MACE-MPA-0 (machine-learned potential) predicts that orthorhombic WO$_3$ (tungstic oxide) (space group Cmcm) has a lowest optical phonon at the zone centre (negative if imaginary) of -47.84 cm⁻¹. GGA-PBEsol gives rhombohedral MgZnSe$_2$ (space group R3m) (+1.5% uniaxial strain along [11-20], other dimensions held) a calculated smallest direct gap of 1.481 eV. In the lab, CoFe (Pm-3m) shows a volume of 11.66 Å³/atom (diffraction). PET-OMat-S (machine-learned potential) gives rhombohedral CoFe (space group R$\bar{3}$m) a volume of 11.3 Å³/atom. As measured, Tl (P63/mmc) at ambient pressure has a volume of 28.57 Å³/atom (297 K, diffraction). r²SCAN gives hexagonal Tl (thallium metal) (space group P6$_3$/mmc) (at 3 GPa) a volume of 28.0 Å³/atom. GGA-PBE gives GeSnO4 (space group Cmmm) a hole mass (harmonic mean over directions) of 1.422 m_e. AM05 predicts that tetragonal YTi$_2$Si$_2$Sb (space group P4mm) (at 2 GPa) has a volume of 19.0 Å³/atom. GW (G0W0@PBE) predicts that monoclinic HfTiS$_2$Se$_2$ (space group C2) (on the lattice of HfSnS2Se2) has a calculated smallest direct gap of 3.021 eV. GGA-PBE predicts that W2HfSnTe8 (space group C2/m) has an energy of formation of -0.13 eV/atom. r²SCAN gives tetragonal InGa$_2$Sb$_3$ (space group I$\bar{4}$m2) (-1.2% biaxial strain in the (100) plane) a volume of 30.4 Å³/atom. Experiment gives CdTe (F-43m) at ambient pressure a volume of 34.01 Å³/atom (diffraction). GGA-PBEsol gives wurtzite cadmium(II) telluride (space group P6$_3$mc) (at 2 GPa) a volume of 32.9 Å³/atom. PBE+D3(BJ) predicts that hexagonal WMoO$_4$ (space group P$\bar{6}$m2) (+1% uniaxial strain along [1-100]) has a volume of 11.5 Å³/atom. r²SCAN gives monoclinic MgCdZnO$_3$ (space group Cm) (+0.5% biaxial strain in the (001) plane) (remark: doubtful) a hole mass (harmonic mean over directions) of 0.839 m_e.